Simulation summary

compound & space group & case & theory & result & expt. \\
\hline
monoclinic ordered Zr₀.₅Ti₀.₅Se₂ & #10 & - & PBE+D3(BJ) & lattice constant a 5.928 Å; lattice constant b 3.613 Å; lattice constant c 6.265 Å; density 5.630 g/cm³; mean distance to the nearest neighbour 2.586 Å; β of the conventional cell 90.07 ° & - \\
triclinic AlCu & #2 & - & PBEsol & lattice constant a 4.058 Å; lattice constant b 6.313 Å; lattice constant c 6.328 Å & - \\
tetragonal NiRuSi₄ & #123 & Au_{Ru}, 1 of 4 replaced & PBEsol & lattice constant a 3.899 Å; lattice constant c 5.593 Å; mean distance from the doped site to its 8 nearest neighbours 2.536 Å; change in volume per atom 2.053 % & - \\
tetragonal Pb₃SnTe₄ & #123 & Sb_{Pb} (site 2 of 2), 1 of 12 replaced & PBEsol & lattice constant a 4.509 Å; lattice constant c 12.77 Å; mean distance from the doped site to its 6 nearest neighbours 3.127 Å; change in volume per atom -0.663 % & - \\
monoclinic Cu₃Ni₃Sn₂ & #6 & - & r²SCAN & lattice constant a 4.600 Å; lattice constant b 4.284 Å; lattice constant c 5.349 Å; β of the conventional cell 90.69 ° & - \\
monoclinic ordered Sn₀.₂Si₀.₃Ge₀.₅ & #8 & Ga_{Sn} (site 1 of 2), 1 of 6 replaced & PBE & lattice constant a 13.59 Å; lattice constant b 4.090 Å; lattice constant c 10.08 Å; mean distance from the doped site to its 4 nearest neighbours 2.488 Å; change in volume per atom -1.456 % & - \\
monoclinic O₅WZr & #6 & - & PBEsol & lattice constant a 3.884 Å; lattice constant b 3.782 Å; lattice constant c 6.561 Å; density 6.176 g/cm³; mean distance to the nearest neighbour 1.891 Å; mean distance from W to its 6 nearest neighbours 1.918 Å & - \\
hexagonal SeTeTi & #187 & P_{Te}, 1 of 8 replaced & rev-vdW-DF2 & lattice constant a 3.598 Å; lattice constant c 13.11 Å; mean distance from the doped site to its 3 nearest neighbours 2.424 Å; change in volume per atom 0.398 % & - \\
Si4CGe3 & Amm2 & - & PBE & lattice constant a 3.755 Å; lattice constant b 7.532 Å; lattice constant c 10.65 Å & - \\
MnPS3 & C2/m & - & rev-vdW-DF2 & lattice constant a 5.993 Å; lattice constant b 10.39 Å; lattice constant c 6.696 Å & a = 6.083, b = 10.534, c = 6.801 Å (powder XRD refinement, on the paper's own axes) \\
trigonal BeCdSe₃Zn & #156 & - & r²SCAN & lattice constant a 3.979 Å; lattice constant c 9.960 Å; density 5.151 g/cm³; mean distance to the nearest neighbour 2.375 Å; shortest distance between two atoms 2.211 Å & - \\
Pt3Cd & Pm-3m & - & r²SCAN & lattice constant a 4.010 Å & a = 3.977 Å (α', ordered Cu3Au type) \\
CaCu5-type LaNi₅ & - & Ba_{La}, 16.7% Ba doping & PBE & lattice constant a 5.029 Å; lattice constant c 3.979 Å; mean distance from the doped site to its 18 nearest neighbours 3.147 Å; change in volume per atom 0.965 % & - \\
rhombohedral As₂In₄NP & #160 & - & PBEsol & lattice constant a 4.067 Å; lattice constant c 40.34 Å; density 5.639 g/cm³; mean distance to the nearest neighbour 2.434 Å; shortest distance between two atoms 2.163 Å & - \\
NbW3S8 & Cm & - & PBE+D3(BJ) & lattice constant a 11.97 Å; lattice constant b 3.198 Å; lattice constant c 11.09 Å; density 7.128 g/cm³; mean distance to the nearest neighbour 2.409 Å; β of the conventional cell 98.87 ° & - \\
Ce2Al2GeSi & Imm2 & - & PBE & lattice constant a 4.218 Å; lattice constant b 4.234 Å; lattice constant c 14.73 Å; density 5.492 g/cm³; mean distance to the nearest neighbour 2.693 Å; shortest distance between two atoms 2.420 Å & - \\
trigonal S₅SeSn₂Ti & #156 & - & PBE+D3(BJ) & lattice constant a 3.603 Å; lattice constant c 17.35 Å & - \\
M'-type O₄TaY & - & As_{O} (3-fold site), 1 of 16 replaced & PBEsol & lattice constant a 5.236 Å; lattice constant b 5.569 Å; lattice constant c 5.320 Å; mean distance from the doped site to its nearest neighbour 2.416 Å; change in volume per atom 5.633 % & - \\
tetragonal As₂LaRu₂ & #139 & - & r²SCAN & lattice constant a 4.174 Å; lattice constant c 10.96 Å & a = 4.182, c = 10.59 Å (295 K, powder X-ray diffraction) \\
Hf2CN & R-3m & Sn substituting for Hf, 7.14% Sn & PBEsol & lattice constant a 3.227 Å; lattice constant c 15.80 Å; mean distance from the doped site to its 6 nearest neighbours 2.303 Å; change in volume per atom 0.722 % & - \\
PdIn & R-3m & Sn substituting for In, 1 in 16 & PBEsol & lattice constant a 3.111 Å; lattice constant c 12.73 Å; mean distance from the doped site to its 12 nearest neighbours 2.945 Å; change in volume per atom 0.147 % & - \\
YB2C2 & P4/mbm & - & r²SCAN & lattice constant a 5.336 Å; lattice constant c 3.581 Å & a = 5.351, c = 3.561 Å (powder X-ray diffraction) \\
trigonal Te₂Zr & #164 & Ta_{Zr}, +1.5% equibiaxial strain parallel to (0001), Ta doping level 25% & PBE+D3(BJ) & lattice constant a 3.934 Å; lattice constant c 6.427 Å; mean distance from the doped site to its 6 nearest neighbours 2.830 Å; change in volume per atom -0.619 % & - \\
hexagonal CHf & #186 & - & PBE & lattice constant a 3.666 Å; lattice constant c 10.81 Å & - \\